Computed values

We ran PBEsol on cubic pyrochlore silver antimonate and found that its formation energy is -0.99 eV/atom.
Experimentally, YbS (Fm-3m) has a formation enthalpy of -97.9 kcal/mol (298 K). When rock-salt ytterbium monosulfide (No. 225) is calculated with revPBE, the formation energy is -2.02 eV/atom.
Measurements on KH (Fm-3m) find a formation enthalpy of -57.74 kJ/mol, or -0.2992 eV/atom (powder, 298.15 K, National Bureau of Standards evaluation of thermochemical measurements). We ran BEEF-vdW, with its ensemble's spread on NaCl-type potassium hydride and found that its formation energy is -0.26 eV/atom.
When Sc5 Sn3 (No. 193) is calculated with r2SCAN+rVV10, the formation energy is -0.78 eV/atom.
We ran r2SCAN+D3 on half-Heusler LuPtBi and found that its formation energy is -1.10 eV/atom.
We ran PBE+D3 on barium chromate(V) (No. 166) and found that its formation energy is -2.58 eV/atom.
In experiments on MnB2 (P6/mmm), the formation enthalpy is -94.2 kJ/mol (298 K). We ran r2SCAN+D4 on AlB2-type MnB2 (P6/mmm) and found that its formation energy is -0.37 eV/atom.
In the lab, Rb2S (Fm-3m) shows a formation enthalpy of -361 kJ/mol (298 K). We ran revPBE on cubic rubidium sulfide and found that its formation energy is -0.97 eV/atom.
When Cs4 Ge1 P4 Se12 (No. 29) is calculated with PBEsol (remark: it relaxed far from the starting structure), the formation energy is -0.56 eV/atom.
In the lab, Ba2TiO4 (P21/c) shows a formation enthalpy of -2243 kJ/mol. We ran PBE0 on Ba2TiO4 (P21/c) and found that its formation energy is -3.15 eV/atom.
Experimentally, CoCr2O4 (Fd-3m) has a formation enthalpy of -1430 kJ/mol, or -2.12 eV/atom (298 K, thermochemical tables). We ran revPBE on cobalt chromite spinel and found that its formation energy is -1.55 eV/atom.
In experiments on InCl3 (C2/m), the formation enthalpy is -128.5 kcal/mol (298 K). When indium(III) chloride (No. 12) is calculated with PBEsol, the formation energy is -1.19 eV/atom.
We ran revPBE+D3 on CsBi3Se5 (Pnma) and found that its formation energy is -0.59 eV/atom.
We ran BLYP on CsOs2O6 (Fd-3m) and found that its formation energy is -1.36 eV/atom.
As measured, YPt3 (Pm-3m) has a formation enthalpy of -348 kJ/mol, or -0.901 eV per atom (give or take 0.021, by direct synthesis calorimetry). When L12 YPt3 (No. 221) is calculated with vdW-DF-cx, the formation energy is -1.02 eV/atom.
Experimentally, InF3 (R-3c) has a formation enthalpy of -3.081 eV/atom. We ran MS2 on indium fluoride (No. 167) and found that its formation energy is -2.42 eV/atom.
Experimentally, DyAs (Fm-3m) has a formation enthalpy of -78.1 kcal/mol (NaCl structure). When rock-salt dysprosium arsenide is calculated with vdW-DF2, the formation energy is -1.51 eV/atom.
When B11 ZrAg (No. 129) is calculated with BEEF-vdW, with its ensemble's spread, the formation energy is -0.10 eV/atom.
Measurements on W18O49 (P2/m) find a formation enthalpy of -13800 kJ/mol (monoclinic). We ran rVV10 on Magnéli phase violet tungsten oxide and found that its formation energy is -2.32 eV/atom.
We ran r2SCAN0 on Heusler Ni2NbAl and found that its formation energy is -0.40 eV/atom.
When A15 Ti3Ir (Pm-3n) is calculated with r2SCAN+D3, the formation energy is -0.62 eV/atom.
When I5 La1 O16 V1 (No. 14) is calculated with LAK, the formation energy is -1.13 eV/atom.
When stannite Cu2CdSnSe4 (I-42m) is calculated with r2SCAN, the formation energy is -0.45 eV/atom.
Measurements on NbFe2 (P63/mmc) find a formation enthalpy of -11.1 kcal/mol (298 K). We ran MS2 on C14 Laves phase NbFe2 (No. 194) and found that its formation energy is -0.10 eV/atom.